Calculated properties

HSE06 gives Ti6Si2C (space group No. 123) an E_f of -0.59 eV per atom.
HISS+SOC predicts that Pb3S2Se (space group No. 15) (-0.8% equibiaxial strain in (001)) has a calculated Eg (direct) of 0.369 eV, an energy difference ΔE with respect to the unstrained lattice of 0.997 meV per atom and an average in-plane stress (tensile positive) of -0.721 GPa.
PBEsol gives TiMo3S5Se3 (space group P3m1) (on the lattice of TiSn3S5Se3) an electronic density of states near the Fermi level (within about 0.4 eV) of 1.039 states/eV per atom and a largest on-site spin moment of 0.000 μB.
optB86b-vdW gives FeMn4 (space group No. 87) (P = 4 GPa) an electronic density of states near the Fermi level (within about 0.4 eV) of 1.278 states/eV per atom and a largest on-site spin moment of 1.184 μB.
PBEsol on HSE06 bands+SOC gives BSe (space group P-3m1) a directionally averaged electron mobility at 300 K of 430.9 cm2/V·s, a basal-plane electron mobility at 300 K of 466.2 cm2/V·s and a c-axis component of the electron mobility tensor at 300 K of 360.4 cm2/V·s.
LDA gives ordered Ta0.5Nb0.5 (space group No. 227) (remark: without LO-TO splitting) a highest optical phonon frequency at Γ of 212 1/cm.
PBEsol gives LuSc2InN (space group No. 123) an E_f of -1.17 eV per atom.
PBEsol predicts that NaCl-type HfC (+3% equibiaxial strain in (111)) has an electronic density of states near the Fermi level (within about 0.2 eV) of 0.152 states/eV per atom, a Fermi-surface average of vF of 5.803 10⁵ m/s, an energy difference ΔE with respect to the unstrained lattice of 35.16 meV per atom and an average in-plane stress (tensile positive) of 14.62 GPa.
MVS gives CuCd2GaS4 (space group No. 82) an effective mass of electrons of 0.19 m₀.
r²SCAN gives Pb3SnSTe3 (space group R3m) (+2% uniaxial strain along [0001], other dimensions held) (remark: without LO-TO splitting) a highest optical phonon frequency at Γ of 183 1/cm.
r²SCAN predicts that HgHfCl6 (space group No. 148) has a hole effective mass (harmonic mean over directions) of 2.124 m₀.
PET-OMAD-S (machine-learned potential) predicts that K2CdSnCl6 (space group No. 148) has an E_f of -1.45 eV per atom.
MACE-MPA-0 (machine-learned potential) gives Gd3GaO6 (space group R3) an E_f of -3.13 eV per atom.
MACE-MPA-0 (machine-learned potential) predicts that Na2MgSiS4 (space group No. 121) has an average volume per atom of 20.7 Å3/atom.
HSE06 gives ScZrRh2 (space group No. 225) an average volume per atom of 17.0 Å3/atom.
PET-OMAD-S (machine-learned potential) gives InGa6As7 (space group No. 160) (remark: without LO-TO splitting) a highest optical phonon frequency at Γ of 265 1/cm.
PBEsol+DMFT gives CrAlF6 (space group No. 148) a calculated Eg of 4.00 eV.
PET-OMat-S (machine-learned potential) gives ordered Sn0.4Si0.1Ge0.5 (space group No. 160) an elastic modulus C44 of 26.46 GPa, a largest normal-mode wavenumber at the simulation cell's Brillouin-zone center of 351.0 1/cm, an E_mix (ref. Sn2Si3 and Sn2Ge3, both R3m) of 6.781 meV per atom, a Poisson's ratio νH in the Hill approximation of 0.244, a hardness (Vickers, empirical estimate) of 4.449 GPa and a polycrystalline P-wave velocity of 4.140 km s⁻¹.
r²SCAN+SOC gives Pd9AlIn2 (space group No. 71) (+1.6% equibiaxial strain in (001)) a calculated Eg of 0.00 eV.
HISS predicts that MnNi5 (space group Cmmm) (remark: doubtful; without LO-TO splitting) has a highest optical phonon frequency at Γ of 268 1/cm.
HSE06 gives Ga2AlP3 (space group No. 119) a calculated Eg (direct) of 2.534 eV.
r²SCAN predicts that 2H delafossite CuAlO2 (+2% equibiaxial strain in (11-20)) has an εzz (z normal to the (11-20) plane) of -0.970 %.
r²SCAN predicts that ScPtC2 (space group No. 129) has a crystallographic density Dx of 8.884 g/cm3, an average nearest-neighbour interatomic distance of 1.778 angstrom, a lattice parameter a of 3.649 angstrom, a c-axis lattice parameter of 7.415 angstrom and a mean distance between the platinum site and the 4 closest atoms of 2.271 angstrom.
PBEsol gives NiPtPd8Bi2 (space group No. 12) (P = 4.5 GPa) a calculated Eg of 0.00 eV.
PBEsol predicts that VPt (space group No. 123) (under uniaxial strain of +1% in the [001] direction) has an average volume per atom of 13.9 Å3/atom. In experiments on unstrained VPt (P4/mmm), the volume is 14.08 Å³/atom (diffraction).
EAM (force field) predicts that MoNi5 (space group No. 65) (P = 4 GPa) has an average volume per atom of 11.2 Å3/atom.
HSE06 gives Au2Cu2SnSb (space group No. 107) a calculated Eg of 0.00 eV.
r²SCAN gives ordered In0.25Ga0.75P0.75As0.25 (space group No. 38) (under uniaxial strain of -0.5% in the [001] direction) (remark: without LO-TO splitting) a highest optical phonon frequency at Γ of 364 1/cm.
r²SCAN predicts that GeSi5 (space group No. 36) has a bulk modulus of 82 GPa.
r²SCAN gives Ca3AgSn2 (space group No. 123) an electronic density of states near the Fermi level (within about 0.2 eV) of 0.444 states/eV per atom, a free-carrier plasma energy averaged over all directions of 5.195 eV, a bare in-plane plasma frequency ωp,ab of 6.110 eV, an ωp ∥ c of 2.509 eV, a product of resistivity and electron mean free path, averaged over directions of 16.08 10⁻¹⁶ Ω m² and a bulk resistivity × MFP, basal plane of 12.25 10⁻¹⁶ Ω m².
MACE-MPA-0 (machine-learned potential) gives CaZnCN (space group No. 129) (remark: without LO-TO splitting) a highest optical phonon frequency at Γ of 1117 1/cm.
PBEsol predicts that CrCo2Al (space group No. 139) has a calculated Eg of 0.00 eV. As measured, CrCo2Al (L2_1, Fm-3m) has a band gap of 0 eV (metallic, no gap).